First-principles data

| Compound | Space group | Case | Method | Mean atomic volume [A^3/atom] | lab value |
|---|---|---|---|---|---|
| C2 Ga1 In1 Sc4 | P6̄m2 | - | DFT-r2SCAN | 17.9 | - |
| Ge2 Pb1 Sn1 Te6 | P312 | - | r²SCAN+rVV10 | 33.4 | - |
| Ag1 F6 V1 | C2/m | +2% axial strain in the [010] direction | DFT-PBEsol | 15.9 | - |
| Au1 In2 Pd1 | P4/mmm | at 5 GPa | DFT-PBEsol | 17.6 | - |
| orthorhombic NiSi | Pnma | (001) plane strained biaxially by +1.5% | BEEF-vdW | 12.5 | unstrained NiSi (Pnma): volume 12.09 Å³/atom (diffraction) |
| Ga5 P4 Sb1 | Imm2 | (100) plane strained biaxially by +0.5% | GFN1-xTB (tight binding) | 23.8 | - |
| Ge1 In1 Sb1 | R3̄m | - | DFT-r2SCAN | 31.2 | - |
| Si2 Te3 | R3̄m | - | rev-vdW-DF2 | 26.1 | - |
| Br1 Cl1 Li2 | P4̄m2 | at 2 GPa | r²SCAN+D3(BJ) | 20.6 | - |
| monoclinic CaGe₂O₅ | - | - | DFT (LDA) | 11.0 | CaGe2O5 (P1): volume 11.28 Å³/atom (diffraction) |
| POBr | P4/nmm | - | rev-vdW-DF2 | 16.2 | - |
| Al1 Mg1 Ni2 | Fm3̄m | - | DFT-PBEsol | 12.5 | - |
| Ba2 Ir2 Zn1 | Immm | - | DFT-r2SCAN | 25.0 | - |
| Au1 Nb1 | Cmme | - | WC | 17.4 | - |
| P1 Rh1 Ru1 | F4̄3m | - | DFT-PBEsol | 13.8 | - |
| NO2 | P-1 | at 8 GPa | r²SCAN+D4 | 9.8 | NO2 (P21/c) at ambient pressure: volume 13.54 Å³/atom (228 K, diffraction) |
| Mg1 Pd2 Ru1 | P4/mmm | - | MS1 | 14.6 | - |
| Ag2 Cu1 Ta4 | Cmmm | - | PET-OMat-S (machine-learned potential) | 17.0 | - |
| ScGe2SbSe2S3 | Cm | - | PET-OMat-S (machine-learned potential) | 24.6 | - |
| Au1 O1 | P4₂/mmc | - | DFT-PBEsol | 14.9 | - |
| Br1 Cl1 Lu1 Sc1 Te2 | Pmm2 | - | DFT (LDA) | 29.0 | - |
| A15 Nb₃Rh | - | -0.5% axial strain in the [110] direction | r²SCAN+SOC | 17.0 | unstrained Nb3Rh (Pm-3n): volume 16.73 Å³/atom (diffraction) |
| LaYO3 | R-3 | - | PET-MAD-S 1.6 (machine-learned potential) | 16.0 | - |
| Bi2 O6 Sr1 Zr1 | R3 | - | TM | 15.6 | - |
| Al2 Zr1 | P6/mmm | -4.5% axial strain in the [11̄00] direction | DFT-PBEsol | 17.3 | - |
| Al5 As4 Bi3 In2 | R3m | -1.6% axial strain in the [11̄00] direction | DFT-PBEsol | 27.8 | - |
| As1 Ga4 N2 P1 | P4̄2m | - | PET-MAD-S 1.6 (machine-learned potential) | 16.0 | - |
| Mg1 N2 Ti1 | R3̄m | at 4.5 GPa | DFT-r2SCAN | 9.6 | - |
| Al1 Au2 Sn1 Sr1 | Imm2 | - | PET-OMat-S (machine-learned potential) | 23.8 | - |
| vacancy-ordered double perovskite Cs₂TeBr₆ | - | - | DFT (LDA) | 32.7 | volume 35.85 Å³/atom (diffraction) |
| vacancy-ordered double perovskite Cs₂TeI₆ | - | - | DFT-PBEsol | 43.5 | - |
| Hf4GeSi | I422 | - | DFT-HSE06 | 19.0 | - |